Ti4ZrFe5 (space group P4/mmm), at 6 GPa | PET-OMat-S (machine-learned potential) | bulk modulus K: 201 GPa
CaInCl6 (space group Fm-3m) | DFT-PBEsol | bulk modulus K: 28 GPa
PtNiCu3Al5 (space group P4mm) | DFT-r2SCAN | bulk modulus K: 154 GPa
WCuAl (space group Imma) | EAM (force field) | bulk modulus K: 171 GPa
MgAl2P2 (space group P63/mmc) | DFT-r2SCAN | bulk modulus K: 78 GPa
TlSb2 (space group P6/mmm) | MACE-MPA-0 (machine-learned potential) | bulk modulus K: 44 GPa
InAlB2N4 (space group P3m1) | MACE-MPA-0 (machine-learned potential) | bulk modulus K: 213 GPa
BaZrS4 (space group C2/c) | SevenNet-l3i5 (machine-learned potential) | bulk modulus K: 25 GPa
BaNiPb3 (space group I4mm), on the lattice of BaPdPb3 | DFT-r2SCAN | bulk modulus K: 37 GPa
Li3NpSe4 (space group Fmmm) | DFT-PBEsol | bulk modulus K: 42 GPa
Au3NbS3Se (space group R3m), in the Ag3NbS3Se lattice | PET-OMat-S (machine-learned potential) | bulk modulus K: 30 GPa
SrAgBi (space group P-6m2) | DFT-PBEsol | bulk modulus K: 42 GPa
distrontium iridium tetroxide (space group I4/mmm) | DFT-PBEsol (remark: doubtful) | bulk modulus K: 151 GPa; vs expt.: Sr2IrO4 (I41/acd): bulk modulus = 162 GPa (20 K, synchrotron powder XRD in a diamond anvil cell with helium)
YCoC (space group P42/mmc) | DFT-r2SCAN | bulk modulus K: 127 GPa
InAlPAs (space group P3m1), in the InAlPSb lattice | PET-OMat-S (machine-learned potential) | bulk modulus K: 35 GPa
Pb6IrO (space group P-31m) | DFT-PBEsol | bulk modulus K: 47 GPa